Calculated properties

With r2SCAN meta-GGA, we obtain for Ti2Sn3O10 (space group Cmmm) (+1.5% shear strain between [001] and [010]) a calculated minimum direct band gap of 2.098 eV. Calculations on PbSb4Te7 (space group P-3m1) with rVV10 yield a ΔHf of -0.2 eV per atom. Calculations on LaScBr4Cl2 (space group Pm) (+1.5% uniaxial strain along [001]) with PW91 (remark: doubtful) yield an orientationally averaged effective hole mass (harmonic average) of 2.763 m_0. With MACE-MPA-0 (machine-learned potential), we obtain for Al5N2P2As (space group I-4m2) (remark: doubtful: it relaxed to a cell whose proportions differ from the given one's by over 8%) a lowest Γ-point phonon frequency excluding acoustic modes (imaginary reported as negative) of 85.21 cm^-1. With DFT (PBEsol), we obtain for KSbO3 (potassium metaantimonate) (space group R-3) (remark: without LO-TO splitting) a highest Γ-point phonon frequency of 635 cm^-1. Calculations on Ti (space group P6/mmm) with DFT (PBE) yield an average volume per atom of 17 Å³/atom. As measured, Ti (P63/mmc) has a volume of 17.66 Å³/atom (diffraction). Calculations on In2O2ClBr (space group Pmm2) with DFT-LDA yield a lowest Γ-point phonon frequency excluding acoustic modes (imaginary reported as negative) of 51.32 cm^-1. Calculations on TiTaN (space group Cmmm) with PET-OMat-S (machine-learned potential) yield an average volume per atom of 13 Å³/atom. With r2SCAN+D3(BJ), we obtain for InGaAl2N4 (space group P-42m) ([110]–[001] shear strain: +6.75%) (remark: without LO-TO splitting) a highest Γ-point phonon frequency of 702 cm^-1. Calculations on SrGaAlTe4 (space group I222) with DFT-LDA (remark: doubtful) yield a calculated minimum direct band gap of 0.850 eV. With DFT (PBEsol), we obtain for SnSi2O6 (space group C222) a calculated VBM–CBM gap of 3.3 eV. With r2SCAN meta-GGA, we obtain for Ge3C (space group P2/m) (-1.2% biaxial strain in the (001) plane) an average volume per atom of 17 Å³/atom.